DFT results

compound & symmetry & experimental value & functional & volume per atom [Å^3/atom] \\
\hline
Mo$_2$CrRuN$_4$ & P3m1 & - & PBEsol & 9 \\
Cd8Zn2S2Te5Se3 & C2 & - & Stillinger-Weber (force field) & 29 \\
tin selenide & Cc & SnSe (Fm-3m): volume 27.27 Å³/atom (diffraction) & rev-vdW-DF2 & 27 \\
Na2Sb2Se3S & Pm & - & HSE06 & 25 \\